Simulation summary

[Boltzmann equation in r2SCAN] LuInO3 (lutetium indium oxide) (P63cm, hexagonal): share of the lattice thermal conductivity that is tunnelling between modes at 300 K by the Boltzmann equation in r2SCAN = 5.05 %, ratio of the lattice thermal conductivity in r2SCAN at 300 K in the best direction to that in the worst = 1.21, lattice thermal conductivity in r2SCAN at 300 K in the worst direction = 8.84 W/(m K), mean width of the phonons, as a share of their frequency, in r2SCAN at 300 K = 2.1 %, mean lattice thermal conductivity at 300 K by the Boltzmann equation in r2SCAN = 9.46 W/(m K)
[r2SCAN+U] Y2FeGaO6 (yttrium iron gallium oxide) (P21/c, monoclinic), (1 1 -3)-oriented surface: surface energy = 1.38 J/m2
[r2SCAN+U] BaCoTeO6 (P312, trigonal): shear modulus = 46 GPa, Young's modulus = 120 GPa
[r²SCAN] SrAg3F6 (strontium silver fluoride) (Cmmm, orthorhombic): magnetic moment = 0.00 μB/atom
[r2SCAN+U] O3-LiCoO2: formation energy = -1.70 eV/atom [experimental value: formation enthalpy = -678.1 kJ/mol (powder, 298 K, high-temperature oxide melt drop solution calorimetry)]
[r²SCAN] MgZrO3 (magnesium zirconium oxide) (R3c, rhombohedral): largest coupling of a longitudinal thickness vibration = 0.8 %, largest longitudinal piezoelectric strain coefficient = 4.1 pC/N, largest longitudinal piezoelectric stress coefficient = 0.55 C/m², largest transverse coefficient e31,f of a clamped film = 1.01 C/m², largest longitudinal piezoelectric voltage coefficient = 24.5 mV m/N, largest harvesting figure e31,f²/ε = 6.2 GPa
[r2SCAN+rVV10] Hf-Ni-Al compound HfNi2Al5 (I4/mmm, tetragonal): shear modulus = 97 GPa, Young's modulus = 235 GPa
[r²SCAN] Sr3Ni4Zn4 (Immm): density = 6.07 g/cm³, energy above competing phases = 145 meV/atom, cohesive energy = 2.78 eV/atom, states at Fermi level = 0.51 per eV per atom
[r2SCAN+U] Li2Ni3F8 (lithium nickel fluoride) (C2/m, monoclinic) (remark: the magnetic order is undecided): magnetic moment = 0.46 μB/atom
[HSE06] CsAlSiO4 (Pna21): theoretical band gap = 6.32 eV
[r²SCAN] Ca2UO5 (calcium uranium oxide) (P21/c, monoclinic): magnetic moment = 0.00 μB/atom
[Boltzmann equation in r2SCAN] Ce3VO6 (R-3) (remark: without scattering by electrons or spins): ratio of the best direction's lattice thermal conductivity to the worst's at 300 K by the Boltzmann equation in r2SCAN = 1.34, lattice thermal conductivity in its worst direction at 300 K by the Boltzmann equation in r2SCAN = 4.23 W/(m K), mean lattice thermal conductivity in r2SCAN at 300 K = 5.19 W/(m K)
[Boltzmann equation in r2SCAN] spinel Y2MgSe4: share of the lattice thermal conductivity that is tunnelling between modes at 300 K by the Boltzmann equation in r2SCAN = 3.17 %, ratio of the best direction's lattice thermal conductivity to the worst's at 300 K by the Boltzmann equation in r2SCAN = 1.00, lattice thermal conductivity in its worst direction at 300 K by the Boltzmann equation in r2SCAN = 5.96 W/(m K), mean width of the phonons, as a share of their frequency, at 300 K by the Boltzmann equation in r2SCAN = 1.05 %, mean lattice thermal conductivity at 300 K by the Boltzmann equation in r2SCAN = 5.96 W/(m K)
[r2SCAN+rVV10] La2CuSb4 (lanthanum copper antimonide) (P-4m2, tetragonal): ratio of the second-greatest to the greatest of the three principal plasma energies = 1, share of sunlight that a flat surface absorbs = 46 %, transmittance of daylight through a film 200 nm thick = 0.00 %, plasmonic quality −ε1/ε2 at 555 nm = 0.00, reflectance at 555 nm = 40 %, contrast of the reflectance between polarisations at 555 nm = 5 points
[HSE06+D3] InAsS (Pnma, orthorhombic) (remark: relaxed again to a volume 9% smaller than its try's): highest vibration at Γ, without the longitudinal shift, in HSE06 = 315 cm⁻¹, scattering efficiency of the strongest Raman line above 50 cm⁻¹ in HSE06 = 9938.4 10⁻⁹ per cm and steradian, share of the strongest Raman line in the spectrum's area, in HSE06 = 29 %, scattering efficiency of all the Raman lines above 50 cm⁻¹, longitudinal ones aside, in HSE06 = 33694.2 10⁻⁹ per cm and steradian, frequency of the strongest Raman line in HSE06 = 61 cm⁻¹
[Boltzmann equation in r2SCAN, with Cd's mass set to 65.4] Cd3Ti2O7 (cadmium titanium oxide) (Cmc21, orthorhombic), temperature: 300, mass of: Cd, mass: 65.4: share of the lattice thermal conductivity that is tunnelling between modes at 300 K by the Boltzmann equation in r2SCAN, with one element's mass changed = 30.96 %, share of the heat-carrying phonons' scattering that is by four-phonon collisions at 300 K by the Boltzmann equation in r2SCAN, with one element's mass changed = 11.1 %, free path beyond which half of the heat is carried at 300 K by the Boltzmann equation in r2SCAN, with one element's mass changed = 25.3 nm, lattice thermal conductivity along a at 300 K by the Boltzmann equation in r2SCAN, with one element's mass changed = 2.80 W/(m K), lattice thermal conductivity along b at 300 K by the Boltzmann equation in r2SCAN, with one element's mass changed = 2.81 W/(m K), lattice thermal conductivity along c at 300 K by the Boltzmann equation in r2SCAN, with one element's mass changed = 2.76 W/(m K)
[an optimally tuned hybrid (PBE-based)] monoclinic ZnAs2: tuned share of exact exchange at short range = 25.5 %, spread of the Wannier function that it's tuned on = 3.66 Å²
[r²SCAN] ZrNbN (zirconium niobium nitride) (P4/nmm, tetragonal): lowest plasma frequency of any direction = 4.09 eV, highest plasma frequency of any direction = 5.19 eV, plasma frequency along a = 5.19 eV, plasma frequency along b = 5.19 eV, plasma frequency along c = 4.09 eV, root-mean-square Fermi velocity = 5.50 10⁵ m/s
[r2SCAN with spin-orbit coupling] ZnBeTe2 (zinc beryllium telluride) (P-4m2, tetragonal): linear coefficient of the conduction edge's spin splitting in r2SCAN = 0.18 eV Å, share of Rashba's pattern in the conduction edge's spins in r2SCAN = 0.00 %, share of the conduction edge's spins on one axis in r2SCAN = 50 %, overall share of the conduction edge's spins on one axis in r2SCAN = 50 %, valley splitting of the valence edge in r2SCAN = 0.000 meV
[r2SCAN+rVV10] HgInPSe (R3m, rhombohedral), (11-20)-oriented surface: surface energy = 0.55 J/m2
[r2SCAN+DMFT at 600 K with no U on the anions, paramagnetic, from the conductivity under 0.5 eV] Ti8C2N3 (C2/m, monoclinic): plasma energy of the conductivity under 0.5 eV by DMFT = 3.68 eV
[r2SCAN+D4, with independent particles] Sb3TeSe2 (P-3m1, trigonal): film's extinction coefficient k at 193 nm = 1.49, film's refractive index n at 193 nm = 0.92
[r²SCAN] CaCe2ThN4 (calcium cerium thorium nitride) (Cmmm, orthorhombic), (2 0 1)-oriented surface: work function = 1.45 eV
[r²SCAN] 2H-NbSe2: bulk modulus = 33 GPa [experimental value: bulk modulus = 41 GPa]